DFT results

When D022 titanium trialuminide is calculated with GGA-PBE, the V/N is 15.9 A^3/atom.
We ran r²SCAN on HfTiN2 (P4/mmm) and found that its average DOS within approximately ±0.2 eV of the Fermi level is 0.396 states/eV per atom and its Fermi velocity averaged over the Fermi surface is 7.608 10⁵ m/s.
When AgCd2FeTe4 (Cm) (+2% biaxial strain in the (001) plane) is calculated with GGA-PBE, the longest Te–X distance (X = first-shell neighbor) is 2.896 Å and the (001) out-of-plane strain is -2.448 %.
We ran GGA-PBE on an atomically thin sheet of BiSb3Se2Te4 and found that its ionization energy is 4.97 eV.
We ran WC on niobium monotelluride (NbTe) (P6_3/mmc) and found that its calculated band-gap energy is 0.00 eV.
We ran GGA-PBEsol on PtFe3SiS2 (R-3m) (on the lattice of PtCo3SiS2) and found that its mean NN distance is 2.281 Å and its mean Fe-site bond distance (CN = 2) is 2.180 Å.
When AgCuO (Cmcm) ((100) biaxial strain, ε = +1.5%) is calculated with PBE+D3(BJ), the electron effective mass is 3.44 m_e.
When AgPO3 (R-3c) is calculated with GGA-PBEsol (remark: doubtful), the average DOS within approximately ±0.2 eV of the Fermi level is 0.152 states/eV per atom.
We ran DFT-LDA on Cd3Al2O6 (R3m) and found that its V/N is 12.1 A^3/atom.
When Ba2TaSnO6 (P4/mmm) is calculated with GGA-PBEsol, the elastic stiffness c44 is 69.79 GPa.
We ran GGA-PBEsol on Co2Pd (Immm) and found that its total magnetic moment per atom is 1.26 μB/atom.
When zincblende cadmium telluride (F-43m) ((001) biaxial strain, ε = -0.75%) is calculated with DFT-LDA, the V/N is 33.4 A^3/atom. Experimentally, unstrained CdTe (F-43m) has a volume of 34.01 Å³/atom (diffraction).
When ScInN2 (P3m1) is calculated with GGA-PBE, the electron effective mass is 0.20 m_e.
We ran GGA-PBEsol on zinc selenide (ZnSe) (R3m) ((0001) biaxial strain, ε = +0.5%) and found that its V/N is 22.6 A^3/atom. In the lab, unstrained ZnSe (F-43m) shows a volume of 22.76 Å³/atom (diffraction).
We ran GGA-PBE on CdMg3S2Se2 (Cmm2) and found that its V/N is 25.9 A^3/atom.
When MnFe4 (I4/mmm) (-2% biaxial strain in the (001) plane) is calculated with WC (remark: doubtful), the total magnetic moment per atom is 0.71 μB/atom.
When MnSnN2 (P3m1) is calculated with r2SCAN+rVV10, the average DOS within approximately ±0.2 eV of the Fermi level is 0.244 states/eV per atom, the Fermi velocity averaged over the Fermi surface is 4.583 10⁵ m/s, the spin polarization around the Fermi energy is 44.78 % and the highest spin moment of any atom is 2.982 μ_B.
We ran PET-MAD-S 1.6 (machine-learned potential) on CdZnSe2 (R-3m) (remark: without LO-TO splitting) and found that its highest optical phonon frequency at Γ is 178 cm⁻¹.
When MoFe2Al (Fm-3m) is calculated with GGA-PBEsol, the total magnetic moment per atom is 0.20 μB/atom.
We ran EAM (force field) on FeCoPtNi (Pmmm) and found that its Voigt–Reuss–Hill shear modulus is 51.73 GPa and its Hill Young's modulus EH is 142.0 GPa.
When KTaO3 (R-3) is calculated with GGA-PBE, the calculated band-gap energy is 4.56 eV. Measurements on KTaO3 (Pm-3m) find a band gap of 3.6 eV (powder, diffuse reflectance absorption spectroscopy).
We ran r²SCAN on SnSi2Ge3 (Imm2) and found that its harmonic average of the effective mass of holes over crystal directions is 0.089 m_e.
When SnGe (C2/m) (+2.25% biaxial strain in the (001) plane) is calculated with GFN1-xTB (tight binding), the strain energy is 12.90 meV/atom and the average in-plane stress (tensile positive) is 4.315 GPa.
We ran GGA-PBEsol on AgHgSbS3 (Cc) and found that its V/N is 22.3 A^3/atom.
When Ga3P2Sb (I-4m2) (-3% biaxial strain in the (110) plane) is calculated with GGA-PBEsol, the (110) out-of-plane strain is 2.654 %.
When B2NP (Pmm2) is calculated with r²SCAN (remark: doubtful), the harmonic average of the effective mass of holes over crystal directions is 0.447 m_e.
When InBa2NbO6 (P4/mmm) is calculated with SevenNet-0 (machine-learned potential), the V/N is 15.0 A^3/atom.
When HfPtS2Se2 (Pm) (shear strain of +4.5% between the [010] and [100] directions) is calculated with r2SCAN+rVV10, the strain energy is 1.424 meV/atom and the shear stress is 0.454 GPa.
We ran GGA-PBE on Y3Cr2Si3 (Cmcm) and found that its formation energy is -0.54 eV atom⁻¹.
We ran GGA-PBE on an atomically thin sheet of HfSSe and found that its mean NN distance is 2.596 Å, its vertical distance between the top and bottom atoms is 3.014 Å, its unit-cell edge length a is 3.705 Å and its mean Hf-site bond distance (CN = 6) is 2.618 Å.
We ran revTPSS on AlBAs2 (Pmma) and found that its calculated band-gap energy is 0.00 eV.
When an atomically thin sheet of Zr2S2SeTe is calculated with GGA-PBE, the unit-cell edge length a is 3.781 Å, the lattice parameter b is 6.558 Å, the mean NN distance is 2.645 Å, the vertical distance between the top and bottom atoms is 3.294 Å, the shortest Zr–neighbor distance in the first coordination shell is 2.550 Å and the longest Zr–X distance (X = first-shell neighbor) is 2.938 Å.